Computed values

At the DFT-PBEsol level, Y2PdAg [Amm2] (remark: without LO-TO splitting) shows a highest phonon wavenumber at q = 0 (without LO–TO splitting) of 176 cm⁻¹.

At the SOGGA level, LiSnAs [R-3m] (-2% biaxial strain in the (10-10) plane) (remark: without LO-TO splitting) shows a highest phonon wavenumber at q = 0 (without LO–TO splitting) of 354 cm⁻¹.

According to DFT-PBEsol, TiHfTaGe6 [P2] (under 4.5 GPa pressure) (remark: without LO-TO splitting) has a highest phonon wavenumber at q = 0 (without LO–TO splitting) of 293 cm⁻¹.

At the DFT-r2SCAN level, ε-Cu3Sn [Pmmn] (biaxially strained by -1.2% in the (010) plane) (remark: without LO-TO splitting) shows a highest phonon wavenumber at q = 0 (without LO–TO splitting) of 229 cm⁻¹.

At the DFT-HSE06 level, chalcopyrite AgInSe2 [I-42d] (uniaxial strain ε = -3% along [110]) (remark: without LO-TO splitting) shows a highest phonon wavenumber at q = 0 (without LO–TO splitting) of 211 cm⁻¹. Experimentally, unstrained AgInSe2 (I-42d) has a highest zone-centre phonon of 219 cm⁻¹ (single crystal, polarised far-infrared reflectivity at room temperature).

According to DFT-HSE06, Cs3SO4F [P-43m] (remark: without LO-TO splitting) has a highest phonon wavenumber at q = 0 (without LO–TO splitting) of 1108 cm⁻¹.

At the DFT-r2SCAN level, K2TlTaSe4 [I-42m] (-1.2% biaxial strain in the (001) plane) (remark: without LO-TO splitting) shows a highest phonon wavenumber at q = 0 (without LO–TO splitting) of 272 cm⁻¹.

According to PET-OMat-S (machine-learned potential), HgSc2Se4 [P-42m] (remark: without LO-TO splitting) has a highest phonon wavenumber at q = 0 (without LO–TO splitting) of 268 cm⁻¹.

According to PET-OMAD-S (machine-learned potential), V4Au [I4/m] (with the lattice vectors of Ta4Au) (remark: without LO-TO splitting) has a highest phonon wavenumber at q = 0 (without LO–TO splitting) of 179 cm⁻¹.

At the DFT-PBEsol level, Ti4RuCu3 [P4mm] (remark: without LO-TO splitting) shows a highest phonon wavenumber at q = 0 (without LO–TO splitting) of 296 cm⁻¹.

At the DFT-r2SCAN level, Au2SbAsS4 [P1] (remark: without LO-TO splitting) shows a highest phonon wavenumber at q = 0 (without LO–TO splitting) of 412 cm⁻¹.

At the DFT-HSE06 level, SrCaNBr [R-3m] (remark: without LO-TO splitting) shows a highest phonon wavenumber at q = 0 (without LO–TO splitting) of 475 cm⁻¹.

At the DFT-PBEsol level, Al5N2As3 [I-4m2] (remark: without LO-TO splitting) shows a highest phonon wavenumber at q = 0 (without LO–TO splitting) of 584 cm⁻¹.

According to PET-MAD-S 1.6 (machine-learned potential), YZrNb2Ge2 [P4mm] (remark: without LO-TO splitting) has a highest phonon wavenumber at q = 0 (without LO–TO splitting) of 242 cm⁻¹.

According to MACE-MPA-0 (machine-learned potential), Mn2SnS4 [Cmmm] (+1.5% shear strain between [010] and [100]) (remark: without LO-TO splitting) has a highest phonon wavenumber at q = 0 (without LO–TO splitting) of 282 cm⁻¹.

At the DFT-PBEsol level, ordered PbS0.25Se0.5Te0.25 [R3m] (biaxially strained by -1.5% in the (11-20) plane) (remark: without LO-TO splitting) shows a highest phonon wavenumber at q = 0 (without LO–TO splitting) of 202 cm⁻¹.

According to DFT-r2SCAN, TiGeN2O [Cc] (remark: without LO-TO splitting) has a highest phonon wavenumber at q = 0 (without LO–TO splitting) of 894 cm⁻¹.

At the rVV10 level, TiSn2S6 [P-31m] (remark: without LO-TO splitting) shows a highest phonon wavenumber at q = 0 (without LO–TO splitting) of 307 cm⁻¹.

According to PET-OMat-S+D3(BJ) (machine-learned potential), TiSHI [R3m] (remark: without LO-TO splitting) has a highest phonon wavenumber at q = 0 (without LO–TO splitting) of 1015 cm⁻¹.

At the AM05 level, NaHTe [P21/m] (remark: without LO-TO splitting) shows a highest phonon wavenumber at q = 0 (without LO–TO splitting) of 1933 cm⁻¹.

At the PET-OMat-S (machine-learned potential) level, CdHg2ZnS4 [Cm] (remark: without LO-TO splitting) shows a highest phonon wavenumber at q = 0 (without LO–TO splitting) of 293 cm⁻¹.

According to rVV10, SnTi2Te6 [C2/m] (remark: without LO-TO splitting) has a highest phonon wavenumber at q = 0 (without LO–TO splitting) of 228 cm⁻¹.

According to DFT-r2SCAN, SrAuCuSi2 [I-4m2] (remark: without LO-TO splitting) has a highest phonon wavenumber at q = 0 (without LO–TO splitting) of 364 cm⁻¹.

At the DFT-r2SCAN level, chalcostibite CuSbS2 [Pnma] (-1.5% biaxial strain in the (001) plane) (remark: without LO-TO splitting) shows a highest phonon wavenumber at q = 0 (without LO–TO splitting) of 348 cm⁻¹. When CuSbS2 (chalcostibite, Pnma) is measured, the highest zone-centre phonon is 335 cm⁻¹ (film, Raman).